DFT results

* Sn2GeSe6 [C2/m], sheet, 2 layers: r²SCAN+D3(BJ) ionization potential 6.10 eV
* NaCl-type lanthanum monoselenide, (001) surface plane, 9.2 Å thick film: PBE+D4 (remark: doubtful: it includes the strain energy of another functional's geometry) surface energy 0.67 J/m²
* ordered Mg0.25Zn0.75O [Cm], F dopant on an O site (site 1 of 4), biaxial ε_∥ = -2.4% on (11-20), doping level 1/16: GGA-PBEsol lattice constant a 5.488 Å, lattice constant b 3.384 Å, lattice constant c 10.10 Å, mean distance from the doped site to its 4 nearest neighbours 2.127 Å, change in volume per atom 1.393 %
* Al2CoNi [P21], neutral Ni antisite on the Co site, 32-site supercell: GGA-PBEsol density of states within about 0.4 eV of the Fermi level 0.667 states/eV per atom
* MoSSe [P-3m1], nanosheet, 5 layers thick: PBE0@PBE (remark: doubtful) ionization potential 5.27 eV
* trigermanium tetranitride [P31c], neutral vacant Ge site (site 2 of 2), 28-site supercell: WC theoretical widest gap near the Fermi level 1.036 eV, theoretical gap between filled and empty levels 0.000 eV
* Li2O6PTa [R3], Ru dopant on a P site, sublattice concentration 1/4: GGA-PBEsol lattice constant a 4.956 Å, lattice constant c 12.94 Å, mean distance from the doped site to its 6 nearest neighbours 1.901 Å, change in volume per atom 3.340 %
* CRuS [Pmn21], (100) surface plane, 4.3 Å thick film: GGA-PBE surface energy 0.93 J/m²
* wurtzite aluminium antimonide: PET-OMat-S (machine-learned potential) volume 30.2 Å³ per atom [experimental value: AlSb (F-43m): volume 28.86 Å³/atom (diffraction)]
* γ-titanium monoaluminide, (110) surface plane, 11.9 Å thick film: GGA-PBEsol theoretical band gap 0.00 eV [experimental value: bulk TiAl (phase not stated): band gap 0 eV (metallic, no gap)]
* ordered In0.6Ga0.2Al0.2As [Cm], neutral vacant As site (next to 1 Al and 3 In), 30-site supercell, all Δμ = 0 relative to the elemental phases: LDA (remark: doubtful: it includes the strain energy of another functional's geometry) formation energy 2.54 eV
* lonsdaleite germanium, neutral Ge self-interstitial, 48-site supercell: vdW-DF-cx (remark: doubtful) net spin moment of the cell 0.000 μB
* ordered Ga0.2Al0.8As0.6Sb0.4 [R3m]: GGA-PBE hole mass (harmonic mean over directions) 0.142 m_e, shear modulus (Hill average) 34.65 GPa, Young's modulus (Hill average) 86.60 GPa, elastic constant C11 109.3 GPa, elastic constant C12 34.13 GPa
* ordered Hf0.5Zr0.375Ti0.125S2 [P-3m1]: PBE+D3(BJ) mean electron effective mass 0.59 electron masses
* Ge3MoSi3W2 [C2]: PET-MAD-S 1.6 (machine-learned potential) formation energy -0.08 eV per atom
* CoFe [Cmmm], (100) surface, 4.2 Å film: r²SCAN (remark: doubtful: it includes the strain energy of another functional's geometry) surface energy 2.79 J/m²